DFT results

r2SCAN+rVV10 predicts that Ca2SnO4 in Pbam has a cell volume per atom of 13 A^3/atom. Experimentally, it has a volume of 13.02 Å³/atom (diffraction).
r2SCAN+rVV10 gives cubic TiHg$_{12}$Mg$_3$S$_{16}$ in I-43m a cell volume per atom of 25 A^3/atom.